| Crystal | Space group | System | Theory | Remark | Atomic volume [Å³/atom] | experimental value |
|---|---|---|---|---|---|---|
| Cd<sub>3</sub>SnSeTe<sub>3</sub> | R3m | - | DFT-r2SCAN | - | 28 | - |
| Co<sub>3</sub>Cu<sub>7</sub> | Cm | - | DFT-PBEsol | - | 11 | - |
| praseodymium(III) oxide | P-3m1 | -2.4% biaxial strain in the (11-20) plane | DFT-PBEsol | - | 14 | unstrained Pr2O3 (P321): volume 15.40 Å³/atom (diffraction) |
| Sn<sub>4</sub>SbAs<sub>2</sub> | C2 | - | DFT-PBEsol | - | 29 | - |
| TaPd | P4/nmm | +1.5% biaxial strain in the (001) plane | OFR2 | - | 16 | - |
| Y<sub>4</sub>Ag<sub>3</sub>Zn | P4/mmm | -1% biaxial strain in the (001) plane | DFT-PBEsol | - | 22 | - |
| CH<sub>6</sub>BF<sub>4</sub>N<sub>3</sub> | R3m | - | PET-OMat-S+D3(BJ) (machine-learned potential) | - | 9 | volume 9.73 Å³/atom (diffraction) |
| PtRu<sub>5</sub>Al<sub>6</sub> | Cmmm | - | DFT-PBEsol | - | 13 | - |
| HfTa<sub>6</sub>P<sub>4</sub> | P-6m2 | - | DFT-HSE06 | - | 16 | - |
| HoCsSe<sub>2</sub> | R-3m | - | DFT-r2SCAN | - | 32 | - |
| Zr2CoGe2 | C2/m | at 15 GPa | DFT-r2SCAN | - | 15 | - |
| AtBr<sub>2</sub>Cl | Cmc2<sub>1</sub> | - | HSE06+D3 | doubtful: it relaxed to a cell whose proportions differ from the given one's by over 8% | 37 | - |